DFT results

We ran PBE+D3(BJ) on WSeS in Cm, monoclinic and found that its volume is 19 Å³ per atom. When Ti₂MnFe in P4/mmm, tetragonal is calculated with RPBE, the volume is 13 Å³ per atom. We ran MACE-MPA-0 (machine-learned potential) on K2S in P63/mmc and found that its volume is 30 Å³ per atom. Measurements on K2S (Fm-3m) find a volume of 33.65 Å³/atom (diffraction). When TiHfO₄ in Pnc2, orthorhombic is calculated with DFT-PBEsol, the volume is 11 Å³ per atom. When Zr₂CN in Pmmn, orthorhombic is calculated with DFT (r2SCAN), the volume is 13 Å³ per atom. We ran DFT-PBE on AlGa₂N₃ in P3m1, trigonal and found that its volume is 11 Å³ per atom. When osbornite (TiN) (-1% uniaxial strain along [110]) is calculated with PET-OMAD-S (machine-learned potential), the volume is 9 Å³ per atom. When unstrained TiN (Fm-3m) is measured, the volume is 9.51 Å³/atom (diffraction). When HfW₂MoN₄ in P3̄m1, trigonal (+1.5% biaxial strain in the (10-10) plane) is calculated with DFT (r2SCAN), the volume is 11 Å³ per atom.